Calculated properties

formula, symmetry, theory, remark, formation energy [eV per atom], expt.
SnGeC, "Imm2, no. 44", SCAN, doubtful: it includes the strain energy of another functional's geometry, 0.63, -
Ni9Ca5P7, "P-6, no. 174", DFT (PBE), -, -0.79, -
AuCuBi, P4/nmm, DFT (PBEsol), -, 0.06, -
HgPbSe2, "P3m1, no. 156", DFT-LDA, -, -0.19, -
Fe6Rb2O7, "Pnnm, no. 58", PBE+U, -, -1.46, -
Pb4S2SeTe, "P2/m, no. 10", revTPSS, -, -0.51, -
Ge2Y2Te5, "P-3m1, no. 164", r2SCAN+rVV10, doubtful: it includes the strain energy of another functional's geometry, -0.88, -
Ti2Ba2N3F3, "Cm, no. 8", PET-MAD-S 1.6 (machine-learned potential), -, -2.44, -
Al3P3N8, P-6, SevenNet-l3i5 (machine-learned potential), -, -0.78, -
BaSrTi2O6, Pmm2, DFT (PBEsol), -, -3.21, -
Rb2NaMnF6, I4/mmm, PBE+U, -, -3.00, -
B11 AgTi, "P4/nmm, no. 129", revPBE, -, -0.05, "formation enthalpy = -3.199 kJ/mol (powder, direct synthesis calorimetry)"